PBE gives antifluorite Mg2Sn (space group #225) a volume per atom of 26.3 A^3/atom. When Mg2Sn (Fm-3m) is measured, the volume is 25.73 Å³/atom (diffraction).
PBE predicts that K2CuSb (space group #63) (biaxially strained by -2% in the (001) plane) has a volume per atom of 32.8 A^3/atom.
PET-MAD-S 1.6 (machine-learned potential) gives ordered Sn1.5Ge0.5C (space group #156) a volume per atom of 19.6 A^3/atom.
PBEsol gives Cr2WHfN4 (space group #156) (biaxially strained by -1% in the (0001) plane) (remark: doubtful) a volume per atom of 9.2 A^3/atom.
PBEsol+D3(BJ) predicts that In2Ga2PAs2Sb (space group #25) (uniaxial strain ∥ [001]: +0.8%) has a volume per atom of 25.4 A^3/atom.
PET-OMat-S (machine-learned potential) predicts that AuCu5Cl6 (space group #146) has a volume per atom of 20.6 A^3/atom.
PBEsol gives LiNbO3-type GaFeO3 (space group R3c) (remark: not the ground state) a volume per atom of 10.0 A^3/atom.
LDA gives KGe3P3 (space group #26) (biaxially strained by +2.4% in the (001) plane) a volume per atom of 24.5 A^3/atom.